Simulation summary

CrGeF₄ (C2/c)
functional: PBE0
remark: not the ground state
net spin moment: 0.7 μB/atom

C₂₀H₁₄N₂ (P-1), under 3 GPa pressure
functional: HSE06+D3
cell length a: 5.473 Å
b-axis length: 8.262 Å
lattice parameter c: 12.76 Å
calculated density: 1.644 g cm⁻³
average nearest-neighbour interatomic distance: 1.140 Å
shortest C–neighbor distance in the first coordination shell: 1.078 Å
experiment: C20H14N2 (P-1): a = 5.752, b = 8.88, c = 13.167 Å (single crystal, 296 K, single-crystal X-ray diffraction, on the paper's own axes)

AlCoF6 (R-3)
functional: PET-OMat-S (machine-learned potential)
remark: without LO-TO splitting
maximum zone-center phonon frequency (no LO-TO splitting): 629 cm-1

ordered Sn₂.₅Si₀.₅C₂ (R3m), under 4 GPa pressure
functional: r²SCAN+rVV10
volume strain εV: -4.389 %

YNiMn intermetallic (Pmma)
functional: r2SCAN
remark: doubtful: a missing or small moment may come from starting with too little spin, or none
enthalpy of formation: 0.1 eV atom⁻¹

CaSnC₂O₆ (R-3), (0001) plane strained biaxially by +3%
functional: SCAN
reciprocal of the direction-averaged inverse hole effective mass: 2.668 m0

Li2CdSi (Fm-3m)
functional: LDA
bulk modulus: 59 GPa

Zr6In2N (P4/mmm), +1% uniaxial strain along [110]
functional: r2SCAN
electronic density of states near the Fermi level (within about 0.2 eV): 0.934 states/eV per atom
E_strain: 0.617 meV/atom
axial stress under uniaxial loading (tensile positive): 1.061 GPa

SbGa3Se4Te2 (Cm), +1.6% uniaxial strain along [100]
functional: HSE06
calculated direct band gap: 1.836 eV

indium gallium tin oxide (In₂Ga₂SnO₈) (C2/m)
functional: r2SCAN
atomic volume: 12 Å³ per atom

silver nickel lead oxide (Ag₂NiPbO₄) (P2/m), constrained to the Na₂NiPbO₄ lattice
functional: HSE06
net spin moment: 0.2 μB/atom

V4MnRu (P4/mmm)
functional: AM05
electronic density of states near the Fermi level (within about 0.2 eV): 0.613 states/eV per atom

beta-KrF₂
functional: HSE06+D3
atomic volume: 21 Å³ per atom

YTa7O19 (P-6c2), +0.5% biaxial strain in the (0001) plane
functional: CAM-B3LYP
calculated Eg: 7.9 eV

CS14 (R-3m)
functional: r²SCAN+rVV10+SOC
calculated direct band gap: 2.717 eV

LuIn2 (P6/mmm)
functional: SevenNet-l3i5 (machine-learned potential)
enthalpy of formation: -0.3 eV atom⁻¹

Sr2Sn2Bi (Cmmm)
functional: MACE-MPA-0 (machine-learned potential)
remark: without LO-TO splitting
maximum zone-center phonon frequency (no LO-TO splitting): 152 cm-1

cobalt palladium platinum telluride (CoPd₂PtTe₆) (R-3)
functional: HSE06
electronic density of states near the Fermi level (within about 0.2 eV): 0.340 states/eV per atom

FePdNi₄ intermetallic (C2/m)
functional: EAM (force field)
Hill-averaged shear modulus GH: 59.06 GPa
Young's modulus (Voigt–Reuss–Hill average): 156.8 GPa
ν_VRH: 0.328
speed of sound (longitudinal, polycrystalline): 4.968 km s⁻¹
vt (polycrystal): 2.516 km s⁻¹
θD^el: 369.1 K

MgPt₂Al intermetallic (P4/mmm)
functional: r2SCAN
θD^el: 323.0 K

Ti₈Ni intermetallic (I4/mmm)
functional: r2SCAN
enthalpy of formation: 0.0 eV atom⁻¹

FeCo3Ni3 (R3m)
functional: MACE-MPA-0 (machine-learned potential)
bulk modulus: 192 GPa

FeCo₃Pt intermetallic (P2₁/m)
functional: r2SCAN
atomic volume: 12 Å³ per atom

ScNiNS (P4/mmm)
functional: PET-OMat-S (machine-learned potential)
atomic volume: 13 Å³ per atom